First-principles data

Compound & Space group & System & Theory & Remark & Result & experiment \\
\hline
TiCo$_{3}$Al$_{2}$ & P4/mmm & - & PBEsol & - & bulk modulus 192 GPa & - \\
Ta2CrZn & P4/mmm & - & MACE-MPA-0 (machine-learned potential) & - & lowest optical phonon at the zone centre (negative if imaginary) 69.88 cm⁻¹ & - \\
CoPd & Pmma & +3% biaxial strain in the (001) plane & MS2 & - & net magnetic moment 1.15 μB per atom & unstrained CoPd (phase not stated): saturation moment per atom 1.16 μB \\
ScTaPt$_{4}$Ga$_{2}$ & P$\bar{6}$m2 & under an applied pressure of 3 GPa & r²SCAN & - & change in volume -1.486 % & - \\
WAlS$_{4}$ & Pmmm & - & PET-OMAD-S (machine-learned potential) & - & lowest optical phonon at the zone centre (negative if imaginary) 36.93 cm⁻¹ & - \\
C$_{6}$H$_{6}$N$_{4}$O$_{2}$ & P$\bar{1}$ & under biaxial strain of +2% in the (100) plane, other dimensions fixed & SevenNet-0+D3(BJ) (machine-learned potential) & - & energy relative to the unstrained cell 0.920 meV/atom; mean in-plane stress, positive in tension 0.756 GPa & - \\
ZnMn2SnO6 & R3 & spins ferromagnetic & r²SCAN & - & net magnetic moment 0.80 μB per atom & - \\
YIn$_{2}$AlSb$_{4}$ & I4/mmm & - & r²SCAN & - & density 6.183 g/cm³; mean distance to the nearest neighbour 2.929 Å; lattice constant a 6.100 Å; lattice constant c 12.02 Å; mean distance from the Sb site to its first shell of neighbours 3.000 Å & - \\
Nb3Cr2Mo3 & Immm & - & HSE06 & - & computed band gap 0.00 eV & - \\
potassium hexafluororuthenate(V) (KRuF$_{6}$) & R$\bar{3}$ & - & PBEsol & - & net magnetic moment 0.38 μB per atom & - \\
LaLuAl$_{2}$O$_{6}$ & P$\bar{3}$m1 & - & HSE06 & - & computed band gap 5.02 eV & - \\
Pt$_{5}$Ni$_{4}$Au & P4/mmm & - & PET-OMat-S (machine-learned potential) & - & elastic constant C44 71.35 GPa; Poisson's ratio (Hill average) 0.356; longitudinal speed of sound in a polycrystal 4.167 km/s; transverse speed of sound in a polycrystal 1.967 km/s; elastic Debye temperature 273.5 K & - \\
OsCuC$_{5}$N$_{6}$O & I4mm & - & PBEsol+DMFT & - & computed band gap 2.15 eV & - \\
Y$_{2}$S$_{2}$Te & I4/mmm & - & r2SCAN+SOC & - & computed band gap 0.93 eV & - \\
NaAgC$_{2}$N$_{2}$ & R$\bar{3}$m & - & PET-MAD-S 1.6 (machine-learned potential) & - & elastic constant C11 24.69 GPa; elastic constant C12 9.19 GPa; elastic constant C13 17.22 GPa; elastic constant C33 141.2 GPa; elastic constant C44 -1.37 GPa & - \\
ZnAl$_{2}$SnO$_{6}$ & R3 & R3 chemical order, 23% hetero-pairs & HSE06 & - & computed band gap 4.33 eV & - \\
Mg$_{2}$CuF$_{8}$ & C2/m & - & HSE06 & - & largest spin moment on one atom 0.550 μB & - \\
Sn$_{3}$P$_{4}$ & P$\bar{4}$3m & (111) plane strained biaxially by -0.8% & r²SCAN & - & hole mass (harmonic mean over directions) 0.399 m_e; median energy of the optical transitions 3.826 eV; energy relative to the unstrained cell 1.256 meV/atom; mean in-plane stress, positive in tension -0.969 GPa & - \\
Ca$_{2}$Sc$_{2}$O$_{5}$ & C2/m & - & PBEsol & - & volume 12.8 Å³ per atom & - \\
Hf2Ti4AuSb & Pm & - & PET-OMat-S (machine-learned potential) & - & volume 18.6 Å³ per atom & - \\
C4H11NO2Se & Pmn21 & - & TASK & - & mean electron effective mass 1.24 electron masses & - \\
Sr2AlNbO6 & Fm-3m & +3.6% uniaxial strain along [111], other dimensions held & HSE06 & doubtful: the result may have an error that comes from the set-up or the analysis & hole mass (harmonic mean over directions) 1.167 m_e & - \\
plutonium antimonide (PuSb) & Fm$\bar{3}$m & - & PBEsol & - & net magnetic moment 2.51 μB per atom & saturation moment per atom 0.34 μB (single crystal, 5 K, SQUID magnetization) \\
BaSe$_{2}$Mo$_{2}$O$_{11}$ & Cmc2$_{1}$ & (010) plane strained biaxially by +2.25% & WC & - & computed smallest direct gap 2.465 eV & - \\